orthorhombic NiPdBi2 (Pmma), (001) surface; learned potential, on a structure that it relaxed and DFT didn't; adsorption energy of H by a learned potential, which relaxed the structure -0.40 eV; adsorption energy of O by a learned potential, which relaxed the structure 0.97 eV; adsorption energy of H less that of O by a learned potential, which relaxed the structure -1.37 eV
hexagonal SmRh6As4 (P-6m2); r2SCAN meta-GGA; formation energy -0.76 eV/atom
hexagonal TiNbMoB6 (P-6m2), H interstitial; r2SCAN meta-GGA; binding energy of one added H atom -2.21 eV; volume that one added H atom takes up 3.3 Å³; change of the cell's net moment with one H atom added 0.94 μB
hexagonal barium zinc orthosilicate (P63); r2SCAN meta-GGA; volume 15.0 Å³/atom
tetragonal zinc tungstate (I-4); r2SCAN, averaged at 300 K; mean hole mass 15.74 mₑ
YFeCoGe2 (I-4m2); r2SCAN meta-GGA; density 7.10 g/cm³; cohesive energy 4.73 eV/atom; states at Fermi level 0.31 per eV per atom
Mo2GaC MAX phase (P63/mmc); r2SCAN meta-GGA; density 8.58 g/cm³; cohesive energy 5.55 eV/atom; states at Fermi level 0.542 per eV per atom; vs measured: density 8.79 g/cm³ (theoretical density from lattice parameters)
trigonal Ni3As2Se2 (P-3m1), (0001) surface, no spin; r2SCAN meta-GGA; surface energy 0.09 J/m2
GdAl (Cmcm); r2SCAN meta-GGA; largest atomic moment 7.31 μB; magnetisation 0.00 T; size of the spin polarisation at Fermi level 0.0 %; lead of parallel spins over the best other order -27 meV per magnetic atom
InAs–GaAs alloy (47% GaAs) doped with Cd to 10^18.5 cm⁻³, grown at 600 °C, anion share 0.6 and a hydrogen partial pressure of 10^−1 bar, with a post-growth anneal at 400 °C; VASP (PBEsol with hybrid band edges) (remark: in holes, at the solubility limit); log10 of the doping limit per cm³ 18.67
K3BN2 (P21/c); r2SCAN meta-GGA; formation energy -0.57 eV/atom
tetragonal bismuth phosphate (I41/amd); r2SCAN meta-GGA; net magnetic moment 0.00 μB/atom
HfO2: the (−111) surface of monoclinic HfO2 with 5 F and 1 H added, and 2 O removed, structure 5d88cf; our DFT code (PBEsol); energy from the start -0.41 eV
γ-gallium selenide; r2SCAN+D4; calculated band gap 1.48 eV; vs measured: band gap 2.0 eV
tetragonal CsHf2TiTe2 (P4/mmm), (001) surface; r2SCAN+rVV10; work function 2.14 eV
OV⁰ in 3C-SiC with back C at (+1.2, +0.6, +1)% strain; ΔSCF r2SCAN with Berry-phase dipoles; Stark dipole along z -0.359 D